DFT results

With DFT-PBE, we obtain for rhombohedral strontium aluminum zirconium oxide SrAl2ZrO6 (R32) (at 16 gigapascals) a theoretical minimum direct band gap of 3.748 eV.
Calculations on ZrMo2O8 (P-3m1) (-1.5% biaxial strain in the (0001) plane) with HSE06@PBE yield a theoretical minimum direct band gap of 4.976 eV.
With HSE06@PBE, we obtain for cubic sodium silver iodide NaAg3I4 (P-43m) (-0.75% (001) biaxial strain) a theoretical minimum direct band gap of 2.883 eV.
In experiments on BN (hexagonal (layered), P63/mmc), the smallest direct gap is 6.42 eV (film, 300 K, photocurrent excitation spectroscopy). With GW (G₀W₀@PBE), we obtain for w-BN (P63mc) a theoretical minimum direct band gap of 10.36 eV.
With PBE+D3(BJ), we obtain for Ga3AlSe6 (Cm) a theoretical minimum direct band gap of 0.718 eV.
Calculations on tetragonal ordered AlAs0.5Sb0.5 (P-4m2) (+1% (001) biaxial strain) with GW (G₀W₀@PBE) yield a theoretical minimum direct band gap of 1.068 eV.
With RPBE, we obtain for Mg2PBr (R3m) (on the lattice of Mg2PI) a theoretical minimum direct band gap of 0.657 eV.
Experimentally, unstrained Cs2HfCl6 (Fm-3m) has an optical gap of 5.6 eV (powder, photoluminescence excitation maximum of the intrinsic 375 nm emission). Calculations on Cs2HfCl6 (Fm-3m) (-1.5% biaxial strain in the (110) plane) with DFT-PBE yield a theoretical minimum direct band gap of 4.188 eV.
Calculations on Sr3Hf2SnO9 (P4/mmm) (+5.4% shear strain between [110] and [001]) with HSE06@PBE yield a theoretical minimum direct band gap of 4.655 eV.
With DFT-PBEsol, we obtain for tetragonal scandium gallium aluminum nitride ScGaAl2N4 (P4/mmm) a theoretical minimum direct band gap of 0.721 eV.
Calculations on tetragonal ordered InP0.5As0.5 (P-4m2) with DFT-r2SCAN yield a theoretical minimum direct band gap of 0.538 eV.
Calculations on orthorhombic ordered Zr0.25Ti0.75O2 (C222) ([010] axis strained uniaxially by +1.5%) with r2SCANh yield a theoretical minimum direct band gap of 3.523 eV.
As measured, In0.5Ga0.5N (alloy, wurtzite, P63mc) has a band gap of 1.75 eV (film, 295 K, optical absorption). With GW (G₀W₀@PBE), we obtain for trigonal ordered In0.5Ga0.5N (P3m1) (with the lattice vectors of InAlN2) a theoretical minimum direct band gap of 0.742 eV.
With DFT-PBE, we obtain for rhombohedral scandium gallium oxide ScGaO3 (R3c) (with the lattice vectors of ScAlO3) a theoretical minimum direct band gap of 4.590 eV.
Calculations on zinc-blende Si0.5Ge0.5 (F-43m) with GFN1-xTB (tight binding) yield a theoretical minimum direct band gap of 1.854 eV.
With HSE06@PBE, we obtain for In2Ge2O5 (P-3m1) (on the lattice of Lu2Ge2O5) a theoretical minimum direct band gap of 1.337 eV.
When unstrained Lu2O3 (Ia-3) is measured, the band gap is 5.5 eV (optical edge). Calculations on hexagonal Lu2O3 (with the lattice vectors of Y2O3) with DFT-HSE06 yield a theoretical minimum direct band gap of 5.355 eV.
Experiment gives SrO (Fm-3m) a smallest direct gap of 5.79 eV (NaCl structure, 2 K, at X). Calculations on NaCl-type SrO with HSE06@PBE yield a theoretical minimum direct band gap of 5.057 eV.
As measured, unstrained ZnSe0.5Te0.5 (alloy, F-43m) has a band gap of 2.3 eV. Calculations on Zn2SeTe (P3m1) (+1.5% biaxial strain in the (11-20) plane) with DFT (LDA) yield a theoretical minimum direct band gap of 0.280 eV.
Calculations on rhombohedral ordered In0.5Al0.5Sb (R3m) with rSCAN yield a theoretical minimum direct band gap of 0.802 eV.
Experiment gives unstrained ScPb2NbO6 (alloy, Pm-3m) a band gap of 3.2 eV (optical absorption edge). Calculations on orthorhombic scandium lead niobium oxide ScPb2NbO6 (Pmm2) (-4.5% equibiaxial strain in (010), other strain components zero) with B3LYP yield a theoretical minimum direct band gap of 3.941 eV.
Calculations on WMoS3Se (P3m1) with RPBE yield a theoretical minimum direct band gap of 1.619 eV.
Calculations on rhombohedral indium gallium aluminum oxide In2GaAlO6 (R3) (under +4.5% shear between [11-20] and [1-100]) with DFT-PBEsol yield a theoretical minimum direct band gap of 2.185 eV.
Calculations on orthorhombic HfZrSi2O8 (Pmm2) with DFT (LDA) yield a theoretical minimum direct band gap of 2.853 eV.
When unstrained SiO2 (P42/mnm) is measured, the optical gap is 8.75 eV (single crystal, 290 K, optical absorption threshold). Calculations on α-quartz SiO2 (P3221) (-3% (0001) biaxial strain) with DFT-PBE yield a theoretical minimum direct band gap of 5.987 eV.
With HSE06@PBE, we obtain for TaSbO5 (Cmcm) (at 4.5 GPa) a theoretical minimum direct band gap of 3.577 eV.
Calculations on cubic beryllium chloride BeCl2 (Fm-3m) with HSE06@PBE yield a theoretical minimum direct band gap of 3.177 eV.
As measured, Nb2O5 (orthorhombic, Pbam) has a band gap of 3.5 eV. Calculations on orthorhombic niobium oxide Nb2O5 (Cmmm) with HSE06@PBE yield a theoretical minimum direct band gap of 4.045 eV.
When Cd0.25Zn0.75O (alloy, P63mc) is measured, the band gap is 2.46 eV (film, near-band-edge luminescence). Calculations on orthorhombic ordered Cd0.25Zn0.75O (Amm2) with HSE06@PBE yield a theoretical minimum direct band gap of 1.753 eV.
With DFT-PBE, we obtain for rhombohedral ordered Mg0.8Hg0.2O (R-3m) a theoretical minimum direct band gap of 1.299 eV.
Experimentally, Al0.5In0.5N (alloy, wurtzite, P63mc) has an optical gap of 2.56 eV (film, sputtered on sapphire, degenerate n-type 10^20-10^21 cm-3, Burstein-Moss shifted). Calculations on InAlN2 (R3m) with DFT (LDA) yield a theoretical minimum direct band gap of 0.951 eV.
Calculations on hexagonal WSeTe (P63mc) (-2.25% equibiaxial strain in (0001), other strain components zero) with DFT (LDA) yield a theoretical minimum direct band gap of 1.210 eV.